Computed values

[SevenNet-l3i5 (machine-learned potential)] Sn3Pb3Si2 (P3m1) (remark: without LO-TO splitting): top zone-centre optical mode = 293 cm-1
[PET-OMat-S (machine-learned potential)] Zr2CSi (Pmmn) (remark: without LO-TO splitting): top zone-centre optical mode = 555 cm-1
[GGA-PBEsol] Ag2BrI (R3m) (remark: without LO-TO splitting): top zone-centre optical mode = 139 cm-1
[GGA-PBE] Bi₂O₂Se (I4/mmm, tetragonal) (remark: without LO-TO splitting): top zone-centre optical mode = 426 cm-1
[GGA-PBEsol] Mg2CdZnO4 (Pm) (remark: without LO-TO splitting): top zone-centre optical mode = 583 cm-1
[PBE+D3] MgZnO₂ (R-3m, rhombohedral), under biaxial strain of +2.4% in the (0001) plane, other dimensions fixed (remark: doubtful; without LO-TO splitting): top zone-centre optical mode = 502 cm-1
[GGA-PBEsol] GeSi₃ (P-4m2, tetragonal) (remark: without LO-TO splitting): top zone-centre optical mode = 488 cm-1 [experiment: Si0.75Ge0.25 (diamond-type random alloy, Fd-3m): highest zone-centre phonon 502 cm⁻¹ (film, 300 K, Raman scattering)]
[GGA-PBE] hcp La (P63/mmc) (remark: without LO-TO splitting): top zone-centre optical mode = 70 cm-1
[GGA-PBEsol] TaP (I4₁md, tetragonal), +1.12% shear deformation between [100] and [001] (remark: without LO-TO splitting): top zone-centre optical mode = 410 cm-1 [experiment: unstrained TaP (non-centrosymmetric body-centred tetragonal (NbAs type), I41md): highest zone-centre phonon 410.9 cm⁻¹ (single crystal, 300 K, polarized micro-Raman)]
[PET-OMat-S (machine-learned potential)] SnHfGe₂ (P-4m2, tetragonal) (remark: without LO-TO splitting): top zone-centre optical mode = 209 cm-1
[SevenNet-0 (machine-learned potential)] Hg2SSe (P4/mmm) (remark: without LO-TO splitting): top zone-centre optical mode = 174 cm-1
[MACE-MPA-0 (machine-learned potential)] SnGeSi2O8 (Pmmm) (remark: without LO-TO splitting): top zone-centre optical mode = 883 cm-1
[PBE+D3(BJ)] WSSe (P-3m1), -1.5% uniaxial strain along [11-20] (remark: without LO-TO splitting): top zone-centre optical mode = 423 cm-1 [experiment: WSSe (P3m1): highest zone-centre phonon 422 cm⁻¹ (film, 1 layer, 10 K, Raman)]
[PET-OMat-S (machine-learned potential)] zinc-blende AlP (F-43m) (remark: without LO-TO splitting): top zone-centre optical mode = 427 cm-1 [experiment: zone-centre TO phonon 440 cm⁻¹ (300 K)]
[GGA-PBEsol] YScAlN3 (P3m1) (remark: without LO-TO splitting): top zone-centre optical mode = 680 cm-1
[GFN1-xTB (tight binding)] Sn₃Si₇ (Imm2, orthorhombic) (remark: without LO-TO splitting): top zone-centre optical mode = 479 cm-1
[optB88-vdW] Cd₅Se₄Te (Imm2, orthorhombic) (remark: without LO-TO splitting): top zone-centre optical mode = 186 cm-1
[PET-MAD-S 1.6 (machine-learned potential)] In₆AsSb₅ (Cm, monoclinic) (remark: without LO-TO splitting): top zone-centre optical mode = 199 cm-1
[PBE+D3] Sn2GeGa (Cm) (remark: without LO-TO splitting): top zone-centre optical mode = 188 cm-1
[PET-MAD-S 1.6+D3(BJ) (machine-learned potential)] In₃Ga₃As₄Sb₂ (Cm, monoclinic) (remark: without LO-TO splitting): top zone-centre optical mode = 247 cm-1
[r²SCAN] SnSSe, 2D form, at the lattice parameters of PtSSe (remark: without LO-TO splitting): top zone-centre optical mode = 355 cm-1
[AM05] TiMoN₂ (P6₃/mmc, hexagonal) (remark: without LO-TO splitting): top zone-centre optical mode = 632 cm-1
[MACE-MPA-0 (machine-learned potential)] PbCaO₂ (P-6m2, hexagonal) (remark: without LO-TO splitting): top zone-centre optical mode = 412 cm-1
[GGA-PBE] α-quartz SiO₂ (remark: without LO-TO splitting): top zone-centre optical mode = 1133 cm-1 [experiment: highest zone-centre phonon 1157 cm⁻¹ (1.5 K, infrared reflectivity fit)]
[LDA] NiSi (Pmmn, orthorhombic) (remark: without LO-TO splitting): top zone-centre optical mode = 432 cm-1 [experiment: NiSi (Pnma): highest zone-centre phonon 398 cm⁻¹ (film, Raman scattering at room temperature)]
[SevenNet-l3i5 (machine-learned potential)] ScGa2AlO6 (R3) (remark: without LO-TO splitting): top zone-centre optical mode = 661 cm-1
[PET-OMat-S+D3(BJ) (machine-learned potential)] InAs (P63mc), on the lattice of InSb (remark: without LO-TO splitting): top zone-centre optical mode = 157 cm-1 [experiment: unstrained InAs (zincblende, F-43m): highest zone-centre phonon 217.4 cm⁻¹ (300 K, polarized micro-Raman)]
[LDA] WS₂, 2D form, in-plane ε_xx = ε_yy = +1.5% (remark: without LO-TO splitting): top zone-centre optical mode = 435 cm-1
[PET-OMAD-S+D3(BJ) (machine-learned potential)] CaBe2As2 (P-3m1), +2% uniaxial strain along [0001], other dimensions held (remark: without LO-TO splitting): top zone-centre optical mode = 470 cm-1
[MACE-MPA-0 (machine-learned potential)] ScInN₂ (P3m1, trigonal) (remark: without LO-TO splitting): top zone-centre optical mode = 509 cm-1
[GGA-PBE] YGa2N3 (P-3m1), on the lattice of YSc2N3 (remark: without LO-TO splitting): top zone-centre optical mode = 531 cm-1
[vdW-DF2] B1 HfC, +3.38% shear deformation between [001] and [110] (remark: without LO-TO splitting): top zone-centre optical mode = 392 cm-1